Computed values

Calculations on B2 MgAg (Pm-3m) with DFT-LDA yield a bulk elastic modulus of 82 GPa. As measured, MgAg (Pm-3m) has a bulk modulus of 67.6 GPa (beta', single crystal, 150 K, from single-crystal elastic constants).
With PET-MAD-S 1.6 (machine-learned potential), we obtain for InGaN2 (P3m1) (+1.2% uniaxial strain along [1-100]) a cell volume per atom of 14 A^3/atom.
Calculations on vacancy-ordered double perovskite Rb2TiCl6 (Fm-3m) (on the lattice of K2TiCl6) with HSE06 hybrid DFT yield a calculated direct band gap of 3.507 eV.
Calculations on In₄SeS₃ (P3̄m1) (P-3m1 order with 0% unlike pairs) with HSE06@PBE yield a calculated energy gap of 1.4 eV.
Calculations on In₂TeSe (P4/mmm) with PET-MAD-S 1.6 (machine-learned potential) yield a single-crystal elastic constant C11 of 64.04 GPa, a single-crystal elastic constant C12 of 36.71 GPa, a single-crystal elastic constant C13 of 24.51 GPa, a single-crystal elastic constant C33 of 59.62 GPa and a single-crystal elastic constant C44 of -25.46 GPa.
With RPBE, we obtain for Mg₂C₂O₃Se₃ (C2) (remark: without LO-TO splitting) a highest-frequency Γ mode without LO–TO splitting of 1645 cm^-1.
Calculations on ScTaGe₄ (F222) (+1.6% uniaxial strain along [100]) with vdW-DF-cx yield a calculated energy gap of 0.0 eV.
Calculations on LaYAl₂O₆ (Imm2) with WC (remark: doubtful) yield a hole eff. mass (directional harmonic avg.) of 1.017 m0.
Calculations on ScGa2AlO6 (Cm) with DFT-LDA yield a polycrystalline shear modulus in the Voigt-Reuss-Hill approximation of 74.61 GPa, a modulus of elasticity (Hill average) of 195.8 GPa, a Hill-averaged Poisson ratio of 0.312, an isotropic aggregate V_P of 7.475 km s⁻¹ and an aggregate shear-wave velocity V_S of 3.908 km s⁻¹.
Calculations on cubic BaTiO₃ (Pm3̄m) (+2% uniaxial strain along [001]) with DFT (PBE) yield an energy difference ΔE with respect to the unstrained lattice of 3.326 meV/atom and a uniaxial stress (+ tensile, − compressive) of 4.054 GPa.
With SevenNet-l3i5 (machine-learned potential), we obtain for K₂PbSnO₃ (C2) (+2% biaxial strain in the (001) plane) a cell volume per atom of 23 A^3/atom.
Calculations on NiPtGeSi (Pm) with DFT (PBE) yield an average DOS within approximately ±0.2 eV of the Fermi level of 0.270 states/eV per atom.
Calculations on LiAg₃ (P6₃/mmc) (+1% biaxial strain in the (0001) plane) with MS2 (remark: doubtful: it includes the strain energy of another functional's geometry) yield an energy difference ΔE with respect to the unstrained lattice of 0.612 meV/atom.
With DFT (PBEsol), we obtain for Sc₃LuN (Pm3̄m) (on the lattice of Sc3InN) (remark: without LO-TO splitting) a highest-frequency Γ mode without LO–TO splitting of 424 cm^-1.
Calculations on rock-salt TiN (Fm-3m) (+1.5% biaxial strain in the (110) plane) with GFN1-xTB (tight binding) yield a cell volume per atom of 9 A^3/atom. When unstrained TiN (Fm-3m) is measured, the volume is 9.51 Å³/atom (diffraction).
Calculations on Ba₃Ti₂PbO₉ (Cmmm) with r2SCAN meta-GGA (remark: doubtful) yield an electron effective mass of 0.47 m0.